Calculated properties

At the PBEsol level, Lu₂CuAl(110) surface (P4/mmm, no. 123) shows a work function of 3.7 eV. According to r²SCAN, LiNi₃Al₂ (P3̄m1, no. 164) has a computed band gap of 0.0 eV. According to r²SCAN, a neutral Be vacancy defect in Be₂TeSe (I4̄2d, no. 122) has a change of the net moment by a vacancy of 1.66 μB. At the HSE06 level, CaSiAs₂ (I4̄2d, no. 122) shows a computed band gap of 1.6 eV. According to HSE06, CaTi₂O₅ (Pmmn, no. 59) has a volume of 13 Å³ per atom. At the HSE06 level, Ni₂In₂O₇ (P1̄, no. 2) shows a computed band gap of 1.2 eV. At the r²SCAN level, ScGe₂(130) surface (Cmcm, no. 63) shows a surface energy of 1.1 J/m². At the r²SCAN level, ThPdAuSi₂ (I4̄m2, no. 119) shows an energy of formation of -0.8 eV per atom. At the r2SCAN+D4 level, GaAl2Se3 (P-3) shows a volume of 25 Å³ per atom. According to r2SCAN+rVV10, trigonal BaSi₂ has a shear modulus of 43 GPa and a Young's modulus of 104 GPa. According to r²SCAN, Co₃Ir₃Al₂ (P4/mmm, no. 123) has a volume of 13 Å³ per atom. At the r²SCAN level, monoclinic Y₂O₃(201̄) surface (C2/m, no. 12) (remark: with the H2O split) shows an adsorption energy of H2O of -1.00 eV. At the r²SCAN level, CsScW₂O₈ (P3̄m1, no. 164) shows a shear modulus of 19 GPa and a Young's modulus of 48 GPa. According to r2SCAN+rVV10, MgHgSe2 (R-3m) has a net moment of 0.0 μB per atom. According to r2SCAN+U, a neutral O vacancy defect in HgMoO₄ (C2/c, no. 15) has a change of the net moment by a vacancy of 0.00 μB. At the r2SCAN+rVV10 level, Na5InC12(BH4)2 (P21/m) shows a shear modulus of 44 GPa and a Young's modulus of 107 GPa. According to r²SCAN, La₂Cd₂PdO₇ (C2, no. 5) has an energy of formation of -2.1 eV per atom. At the r²SCAN level, the (113) surface of Ti4Re3Pd (P4/mmm) shows a work function of 4.2 eV. According to r²SCAN, Tm₂CuAl (P4/mmm, no. 123) (remark: 4f moments left out) has a net moment of 0.0 μB per atom. According to HSE06, TiSi2O6 (C2/c) has a computed band gap of 5.2 eV. At the r²SCAN level, the (10-10) surface of Ta2SiC (P63/mmc) shows a work function of 4.0 eV. According to the study of a defect (r2SCAN, along one configuration coordinate), Se-site As in Zn₂Al₂Se₅ (Cc, no. 9) has a width of the defect's emission band at half its height, at 300 K of 0.43 eV and a defect's Huang-Rhys factor of 22.0. Measurements on CuInSe2 (I-42d) find a shear modulus of 21.81 GPa (polycrystal, 295 K, from pulse-echo speeds of sound). Measurements on CuInSe2 (chalcopyrite, I-42d) find a Young's modulus of 68.8 GPa (ultrasound). According to r2SCAN+rVV10, CuInSe2 (P2/m) has a shear modulus of 15 GPa and a Young's modulus of 40 GPa. At the r2SCANh level, LiYMg₇Zn₁₅N₁₆ (P3m1, no. 156) shows a density of 5.59 g/cm³.